With MACE-MPA-0 (machine-learned potential), we obtain for PbZrTi2O7 (P21/m) a volume of 13.5 Å³ per atom. With PET-OMat-S (machine-learned potential), we obtain for A15 Ti3Sb a volume of 17.7 Å³ per atom. In the lab, it shows a volume of 17.76 Å³/atom (diffraction). Calculations on HfTiTa2Si8 (P2) with rev-vdW-DF2 yield a volume of 15.0 Å³ per atom. With HSE06 hybrid DFT, we obtain for ordered Sn0.6Si0.1Ge0.3 (Imm2) a volume of 29.6 Å³ per atom. Calculations on Hf2ZrSnO8 (P-42m) with r2SCAN meta-GGA yield a volume of 11.0 Å³ per atom. Calculations on Ca2HgO3 (P-3m1) with PBEsol+D3(BJ) yield a volume of 13.4 Å³ per atom. With PET-OMAD-S (machine-learned potential), we obtain for KNaAl2Ge2 (P4mm) (at 8 GPa) a volume of 19.5 Å³ per atom. With rMS-RPBEl, we obtain for Ir7Sn (Fm-3m) a volume of 14.6 Å³ per atom.